Hf2Ru3Ga2 in C2/m by r²SCAN -> volume 16.1 Å³ per atom
Ag2MnAuCl6 in P1 by r2SCAN+U+rVV10 -> volume 23.4 Å³ per atom
MgNbRuRh in F-43m by r²SCAN -> volume 15.1 Å³ per atom
C15H16O2S2 in P-1 by r2SCAN+rVV10 -> volume 9.5 Å³ per atom
AuSbSe in C2/c by r2SCAN+rVV10 -> volume 24.5 Å³ per atom
Sr3Ag2O4Br2 in I4/mmm by r2SCAN+rVV10 -> volume 18.2 Å³ per atom
C8H16Ba2O14 in P-1 by r2SCAN+rVV10 -> volume 9.6 Å³ per atom [lab value: volume 9.93 Å³/atom (100 K, diffraction)]
Rb5TlS4 in Pmmn by r2SCAN+rVV10 -> volume 38.0 Å³ per atom